Calculations on TiWAl in I4mm, No. 107 with hybrid DFT (HSE06) yield an elastic modulus C<sub>13</sub> of 113.4 GPa, an elastic modulus C<sub>33</sub> of 262.7 GPa, an elastic modulus C<sub>44</sub> of 118.6 GPa and a ν (Hill average) of 0.329.
With AM05, we obtain for Be<sub>2</sub>Sn<sub>2</sub>PAs<sub>3</sub> in C2, No. 5 a theoretical band-gap energy of 0.72 eV.
Calculations on InAsO<sub>4</sub> in I4<sub>1</sub>/a, No. 88 with DFT (LDA) yield a m<sub>e</sub>* of 0.21 m_0.
With DFT-PBEsol, we obtain for Mg4Zn4Se3S5 in P1 a m<sub>e</sub>* of 0.19 m_0.
With PBEsol+SOC, we obtain for CsAcF<sub>4</sub> in P4/mmm, No. 123 ([001] axis strained by +3%, remaining dimensions unchanged) a theoretical band-gap energy of 5.94 eV.
With hybrid DFT (HSE06), we obtain for BaMnPF in P4/nmm, No. 129 (remark: doubtful) a theoretical band-gap energy of 0.58 eV.
Calculations on Pb3P4 in P-43m with DFT (LDA) yield a lowest Γ-point phonon frequency excluding acoustic modes (imaginary reported as negative) of 55.80 1/cm.
With DD-RSH-CAM, we obtain for Mg<sub>2</sub>SnGeN<sub>4</sub> in Pmn2<sub>1</sub>, No. 31 ([100] axis strained by -1.5%, remaining dimensions unchanged) a theoretical band-gap energy of 3.44 eV.
With DFT (r2SCAN), we obtain for CuIn<sub>3</sub>N<sub>2</sub>S<sub>2</sub> in P-4m2, No. 115 a formation enthalpy of -0.34 eV/atom.
Calculations on YTaN<sub>2</sub>O in Pmc2<sub>1</sub>, No. 26 with MACE-MPA-0 (machine-learned potential) yield a formation enthalpy of -2.00 eV/atom.
With r²SCAN+SOC, we obtain for hexagonal InFeO<sub>3</sub> (at a pressure of 12 GPa) (remark: not the ground state) a mean density of states in a window of roughly ±0.2 eV centred on E<sub>F</sub> of 0.218 states/eV per atom, a maximum spin magnetic moment on a single atom of 4.101 Bohr magnetons and a maximum on-site orbital magnetic moment (absolute value) of 0.031 Bohr magnetons.
With LAK, we obtain for LiYSe<sub>2</sub> in I4<sub>1</sub>/amd, No. 141 (remark: doubtful: it includes the strain energy of another functional's geometry) a formation enthalpy of -1.87 eV/atom.
With DFT-PBEsol, we obtain for BaAu2SnS4 in I222 an atomic volume of 25.4 Å³ per atom.
Calculations on Y3PdZn2 in P-3m1 with DFT (r2SCAN) yield a bulk resistivity × MFP, c direction of 17.73 10⁻¹⁶ Ω m².
Calculations on SrMg<sub>2</sub>As<sub>2</sub> in P-3m1, No. 164 (at the lattice parameters of SrMg<sub>2</sub>P<sub>2</sub>) with B3LYP yield a theoretical band-gap energy of 2.50 eV.
With DFT (r2SCAN), we obtain for zinc-blende ZnS in F-43m a theoretical band-gap energy of 2.72 eV. When it is measured, the band gap is 3.6 eV (sphalerite).
Calculations on Cs3TaSe2Po2 in Fmm2 with DFT-PBEsol (remark: without LO-TO splitting) yield a highest-frequency Γ mode without LO–TO splitting of 282 1/cm.
With AM05, we obtain for Mo3Ir2Cu3 in Amm2 (remark: doubtful: it includes the strain energy of another functional's geometry) a formation enthalpy of 0.15 eV/atom.
Calculations on Cs<sub>2</sub>NaLiSe<sub>2</sub> in P-4m2, No. 115 with DFT (r2SCAN) yield a maximum zone-centre phonon frequency ω<sub>max</sub> of the modelled cell of 278.4 1/cm.
With DFT-PBEsol, we obtain for TlIn<sub>2</sub>H<sub>3</sub>F<sub>6</sub> in C2/m, No. 12 an atomic volume of 18.8 Å³ per atom.
Calculations on CaLa<sub>2</sub>InN in P4/mmm, No. 123 with hybrid DFT (HSE06) yield a theoretical band-gap energy of 0.00 eV.
Calculations on CaAl2Ge2 in P-3m1 with DFT (r2SCAN) yield a density of 3.692 g/cm3, a ⟨d<sub>NN</sub>⟩ of 2.637 Å, an a-axis lattice constant of 4.170 Å, a lattice constant c of 7.148 Å and a ⟨d<sub>NN</sub>⟩ (Ca site, 6-fold coordination) of 3.048 Å. Experiment gives it a = 4.175, c = 7.173 Å (powder, X-ray diffraction).
Calculations on LuRhPtAu in Pmmm, No. 47 with vdW-DF-cx yield a mean density of states in a window of roughly ±0.2 eV centred on E<sub>F</sub> of 0.781 states/eV per atom and a ⟨v<sub>F</sub>⟩ of 3.375 10⁵ m/s.
With vdW-DF, we obtain for VCu in P2<sub>1</sub>/m, No. 11 an atomic volume of 13.2 Å³ per atom.
With GFN1-xTB (tight binding), we obtain for W2Mo2S7Se in P3m1 (-1.5% biaxial strain in the (0001) plane) (remark: doubtful: it relaxed to a cell whose proportions differ from the given one's by over 8%) a theoretical E<sub>g</sub> (direct) of 0.995 eV.
With r²SCAN+D3(BJ), we obtain for hexagonal HgO (+3% biaxial strain parallel to (11-20)) (remark: doubtful) a ⟨d<sub>NN</sub>⟩ of 2.030 Å, a shortest center-to-vertex distance in the Hg coordination polyhedron of 2.030 Å and a longest Hg bond length in the first coordination shell of 2.033 Å.
With DFT (r2SCAN), we obtain for ErFe₂Si₂ in I4/mmm, no. 139 (-1% isotropic strain within the (001) plane) (remark: doubtful: it relaxed to a cell whose proportions differ from the given one's by over 8%) a mean density of states in a window of roughly ±0.2 eV centred on E<sub>F</sub> of 1.289 states/eV per atom, a near-E<sub>F</sub> spin polarization of -70.14 %, a maximum spin magnetic moment on a single atom of 2.687 Bohr magnetons, an E(ε) − E(0) of 40.87 meV per atom and a ⟨σ<sub>∥</sub>⟩ (tension positive) of -1.153 GPa.
Calculations on HgBe<sub>4</sub>Se<sub>4</sub>Te in Imm2, No. 44 with DFT (r2SCAN) yield a formation enthalpy of -0.65 eV/atom.
With r²SCAN+rVV10, we obtain for PtTeI<sub>2</sub> in P2<sub>1</sub>/m, No. 11 (remark: without LO-TO splitting) a highest-frequency Γ mode without LO–TO splitting of 198 1/cm.
With PBEsol+SOC, we obtain for MnCoNi<sub>10</sub> in C2/m, No. 12 a net magnetization of 0.92 Bohr magnetons per atom.
With DFT-PBEsol, we obtain for ScCdNi<sub>4</sub> in F-43m, No. 216 (-1% strain applied along the [001] axis) a lowest Γ-point phonon frequency excluding acoustic modes (imaginary reported as negative) of 130.3 1/cm.
Calculations on VPdGa in P-62m, No. 189 with BEEF-vdW yield a theoretical band-gap energy of 0.00 eV.